Simulation summary

Formula & Symmetry & System & measured & Theory & Remark & Result \\
\hline
Cd2STe & P-4m2 & - & - & LDA & without LO-TO splitting & highest-frequency Γ mode without LO–TO splitting 245 cm⁻¹ \\
rhombohedral Ga$_3$InO$_6$ & R3, #146 & -0.75% uniaxial strain along [0001] & In0.5Ga1.5O3 (alloy, monoclinic beta-Ga2O3 type (dominant), C2/m): band gap 4.55 eV (film) & HSE06@PBE & - & theoretical min. direct gap 3.932 eV \\